Experimentally, Sr2CaWO6 (P21/c) has an optical gap of 3.6 eV (at room temperature, from the onset of optical absorption).
Q: What does r2SCAN0 give for double perovskite Sr2CaWO6 [P21/c, #14]?
A: The computed Eg (direct) is 5.83 eV.

Q: What does HSE06 give for Bi2CdS4 [C2/m, #12]?
A: The computed Eg (direct) is 2.34 eV.

As measured, AgGaO2 (β, cristobalite structure, Pna21) has a band gap of 2.18 eV.
Q: What does PBE0 give for α-AgGaO2 [R-3m]?
A: The computed Eg (direct) is 4.18 eV.

Q: What does vdW-DF2 give for MgB4 [Pnma, #62]?
A: The computed Eg (direct) is 0.52 eV.